Formula	Space group	System	Method	Remark	Atomic volume [Å^3/atom]	experiment
AlTaO4	P-4m2	at 3 GPa	PET-OMat-S (machine-learned potential)	-	10.0	AlTaO4 (C2/m) at ambient pressure: volume = 11.73 Å³/atom (diffraction)
calcium zinc nitride Ca2ZnN2	I4/mmm, no. 139	-	PBEsol	-	15.7	volume = 16.26 Å³/atom (diffraction)
Ba2AlTaO6	Fm-3m	-	PBEsol	-	12.6	-
La2Si3O9	P6_3/m, no. 176	-	MACE-MPA-0+D3(BJ) (machine-learned potential)	-	14.4	-
Au3InBi intermetallic	P2/m, no. 10	-	SevenNet-l3i5 (machine-learned potential)	-	23.8	-
HfSSe	P21/m	-	SevenNet-l3i5+D3(BJ) (machine-learned potential)	-	23.1	-
thortveitite-type magnesium pyrophosphate	-	-	LAK	-	10.6	volume = 10.69 Å³/atom (diffraction)
ZrReSe3Te	P3m1	at 6 GPa	rev-vdW-DF2	-	21.3	-
strontium iron niobate (Sr2FeNbO6)	P4/mmm, no. 123	-	PET-OMat-S (machine-learned potential)	not the ground state	13.2	-
sodium tantalum niobium oxide Na3Ta2NbO9	P-3m1, no. 164	-	PBE	-	12.6	-
HfZr2N3	Cm	-1.2% uniaxial strain along [001]	PBEsol	-	11.6	-
zirconium tungsten selenide ZrWSe8	P422, no. 89	-	PBE	-	23.6	-
cubic strontium titanate	Pm-3m, no. 221	-	AM05	-	11.9	volume = 11.91 Å³/atom (diffraction)
wurtzite lithium fluoride	-	(11-20) plane strained biaxially by +1%	PBEsol	-	10.1	unstrained LiF (Fm-3m): volume = 8.17 Å³/atom (diffraction)
TiSSe	R3m, no. 160	-	PBE+D3(BJ)	-	19.8	-
high-temperature trivanadium pentoxide	C2/c, no. 15	(001) plane strained biaxially by -3%	PBEsol	-	9.6	unstrained V3O5 (C2/c): volume = 10.17 Å³/atom (diffraction)
ZrTiN2	R-3m	-1.6% biaxial strain in the (0001) plane	SevenNet-l3i5 (machine-learned potential)	-	10.8	-
platinum monogermanide (PtGe)	F-43m, no. 216	-	PBEsol	doubtful	21.4	PtGe (Pnma): volume = 16.14 Å³/atom (diffraction)
Fe2CoPdNi4	Pmmm	-	EAM (force field)	-	11.7	-
ordered Ga0.5In0.5P0.5As0.5	R3m, no. 160	-	MACE-MPA-0 (machine-learned potential)	-	25.3	-
SnPtS4	P-3m1	-	PET-OMAD-S+D3(BJ) (machine-learned potential)	doubtful: it relaxed to a cell whose proportions differ from the given one's by over 8%	18.3	-
calcium lead tin fluoride Ca2PbSnF8	P4mm, no. 99	-	SevenNet-0+D3(BJ) (machine-learned potential)	-	15.4	-
copper antimony ditelluride (CuSbTe2)	R3m, no. 160	under an applied pressure of 6 GPa	PET-MAD-S 1.6 (machine-learned potential)	-	23.7	-
tin tungsten selenide SnWSe5	I4mm, no. 107	-	PBE	-	47.5	-